Simulation summary

1. orthorhombic NiCuAl [Imma]: PBEsol+DMFT largest lasting moment of a d shell in the paramagnet 0.086 μB, largest instantaneous moment of a d shell 0.991 μB, mass enhancement of the quasiparticles 1.338
2. rhombohedral AgTaCl6 [R-3]: DFT-PBEsol (remark: without LO-TO splitting) highest zone-center phonon frequency 372 cm⁻¹
3. hexagonal Nb5Zn [P-62m]: DFT-r2SCAN density of states within about 0.2 eV of the Fermi level 1.243 states/eV per atom
4. rhombohedral Mg2Cd3Se3Te2 [R3m], uniaxial strain ∥ [0001]: -2.4%: B1WC computed band gap 1.3 eV
5. tetragonal ScPdCuGe2 [I-4m2], biaxially strained by -3.6% in the (001) plane: SevenNet-l3i5 (machine-learned potential) energy relative to the unstrained cell 17.51 meV/atom, mean in-plane stress, positive in tension -4.984 GPa
6. tetragonal MgCeSn [I4/mmm], biaxially strained by +3% in the (100) plane: DFT-PBEsol density of states within about 0.2 eV of the Fermi level 2.974 states/eV per atom, spin polarisation near the Fermi level 78.75 %, largest spin moment on one atom 0.816 μB, energy relative to the unstrained cell 14.07 meV/atom, mean in-plane stress, positive in tension 2.707 GPa [experiment: unstrained MgCeSn (Pnma): ordered moment = 1.45 μB (for Ce, 2 K, neutron powder diffraction)]
7. Heusler ScPd2Sn [Fm-3m]: DFT-HSE06 density of states within about 0.2 eV of the Fermi level 0.355 states/eV per atom, mean Fermi velocity 6.739 10⁵ m/s
8. HfSn2GeO8 [Cmm2]: DFT-r2SCAN formation energy -2.3 eV per atom